Computed values

NiPtO₃ (C2/m) | r2SCAN+U | volume 12 Å³/atom
BaSnO2 (P21/c) | r2SCAN | volume 20 Å³/atom
Ti₃TcZn (I4mm) | r2SCAN | volume 16 Å³/atom
HfNbO3N (P21) | HSE06 | volume 11 Å³/atom
MgBe2S3 (R3m) | HSE06 | volume 16 Å³/atom
Y₂Sc₄Si₆O₂₁ (C2/m) | r2SCAN | volume 12 Å³/atom
BeAl₂SiN₄ (Pc) | r2SCAN | volume 9 Å³/atom
WMoS4 (R-3m) | r2SCAN+rVV10 | volume 18 Å³/atom
zinc selenide | r2SCAN+rVV10 | volume 22 Å³/atom; vs experiment: volume = 22.76 Å³/atom (diffraction)
indium oxybromide (I4/m) | r2SCAN+rVV10 | volume 21 Å³/atom
Hf₂Nb₅Tc (Pmm2) | r2SCAN | volume 18 Å³/atom
Tm5S7 (C2/m) | r2SCAN+rVV10 | volume 23 Å³/atom
Er2Mo2O7 (I41/a) | r2SCAN+U | volume 12 Å³/atom
CaV₃O₈ (P2₁/m) | r2SCAN+U | volume 13 Å³/atom
CsLiZn2Te3 (P42/mmc) | r2SCAN+rVV10 | volume 31 Å³/atom
SnMoO₄ (Pnna) | r2SCAN | volume 14 Å³/atom